First-principles data

Within CHGNet 0.3.0 (machine-learned potential), Nb5MoN6 (P-6m2) (-1% biaxial strain in the (0001) plane) is found to have a V/N of 10.6 A^3/atom.
As5 In6 P1 (No. 156) was studied in PET-OMat-S (machine-learned potential), where its V/N equals 29.1 A^3/atom.
Ge1 O8 Si1 Sn2 (No. 65) (under biaxial strain of +4.5% in the (001) plane) was studied in MACE-MPA-0 (machine-learned potential), where its V/N equals 11.3 A^3/atom.
Within DFT (LDA), Re1 S2 Se2 Ti1 (No. 156) is found to have a V/N of 18.3 A^3/atom.
C1 Ge1 Sn1 Ti1 (No. 25) (under biaxial strain of +1% in the (001) plane) was studied in DFT-PBE, where its V/N equals 19.9 A^3/atom.
Within GFN1-xTB (tight binding), HfTi3O8 (Immm) (+2.4% biaxial strain in the (001) plane) is found to have a V/N of 10.1 A^3/atom.
Within EAM (force field), CuAl5 (Pmmn) (at 1.5 GPa) is found to have a V/N of 15.9 A^3/atom.
Within DFT-r2SCAN, InGaPAs (R3m) (+1.5% biaxial strain in the (0001) plane) is found to have a V/N of 24.8 A^3/atom.
Sr3TiRuO7 (I4mm) was studied in SevenNet-l3i5 (machine-learned potential), where its V/N equals 13.4 A^3/atom.
Within PET-MAD-S 1.6 (machine-learned potential), Ag1 Si1 Zn1 (No. 187) is found to have a V/N of 16.4 A^3/atom.
B1 F10 P1 Pb1 (No. 189) was studied in DFT-PBEsol, where its V/N equals 14.1 A^3/atom.
Within DFT-PBEsol, B7 N4 P3 (No. 160) (under biaxial strain of +0.75% in the (0001) plane) is found to have a V/N of 8.3 A^3/atom.
Pd1 Se1 Te1 (No. 156) was studied in PBE+D3(BJ), where its V/N equals 21.4 A^3/atom.
Within DFT (LDA), Cd1 Se5 Zn4 (No. 119) (under biaxial strain of +1.2% in the (001) plane) is found to have a V/N of 23.1 A^3/atom.
HfTiN (Cmmm) was studied in PET-OMat-S (machine-learned potential), where its V/N equals 13.9 A^3/atom.
Within PBE+D3(BJ), Ga1 In7 Se7 Te1 (No. 156) is found to have a V/N of 29.4 A^3/atom.
La1 Nb1 O4 (No. 115) (pressure: 8 GPa) was studied in MACE-MPA-0 (machine-learned potential) (remark: doubtful), where its V/N equals 12.1 A^3/atom. Measurements on La1 Nb1 O4 (C2/c) at ambient pressure find a volume of 13.85 Å³/atom (diffraction).
Within PET-MAD-S 1.6 (machine-learned potential), Hf1 O8 Ti1 Zr2 (No. 65) (under biaxial strain of -2% in the (001) plane) is found to have a V/N of 11.8 A^3/atom.
Al1 C2 In1 Ti4 (No. 187) (under biaxial strain of +1.5% in the (0001) plane) was studied in DFT-PBE, where its V/N equals 14.9 A^3/atom.
Within PBE+D3(BJ), AuAgO8Cl2 (R3m) is found to have a V/N of 21.3 A^3/atom.
Within DFT-PBE, TaNbO5 (Pmc21) (-0.75% uniaxial strain along [010]) is found to have a V/N of 17.8 A^3/atom.
Co4 Ru1 Si10 (No. 71) (under biaxial strain of +1.5% in the (001) plane) was studied in GFN1-xTB (tight binding), where its V/N equals 14.4 A^3/atom.
Within revPBE, tetragonal InTe (No. 140) (pressure: 6 GPa) is found to have a V/N of 29.1 A^3/atom. In experiments on InTe (Fm-3m) at ambient pressure, the volume is 29.22 Å³/atom (diffraction).
Within DFT-PBE, Li2SrNb2O7 (I4/mmm) (+0.5% uniaxial strain along [001]) is found to have a V/N of 12.1 A^3/atom. When unstrained Li2SrNb2O7 (I4/mmm) is measured, the volume is 11.76 Å³/atom (diffraction).
Pt1 Se2 Ta1 Te2 (No. 10) was studied in optB88-vdW, where its V/N equals 27.1 A^3/atom.
In3Ga3N4As2 (Cm) (+1% biaxial strain in the (001) plane) was studied in PET-OMat-S (machine-learned potential), where its V/N equals 17.7 A^3/atom.
Al8 N1 P7 (No. 160) was studied in DFT (LDA), where its V/N equals 18.7 A^3/atom.
Li1 Pb1 (No. 227) was studied in DFT-r2SCAN, where its V/N equals 25.3 A^3/atom. Experimentally, Li1 Pb1 (R-3m) has a volume of 22.21 Å³/atom (diffraction).
MnCr2O4 (F-43m) was studied in PET-OMat-S (machine-learned potential), where its V/N equals 11.4 A^3/atom. In the lab, MnCr2O4 (Fd-3m) shows a volume of 10.72 Å³/atom (diffraction).
Co1 Mg1 O4 Pb2 (No. 123) was studied in rVV10, where its V/N equals 15.2 A^3/atom.
Within DFT-PBEsol, Hf1 La2 Mn1 O6 (No. 123) is found to have a V/N of 12.6 A^3/atom.
Br6 Mg1 Pb1 Sn1 (No. 149) (pressure: 8 GPa) was studied in DFT (LDA), where its V/N equals 26.0 A^3/atom.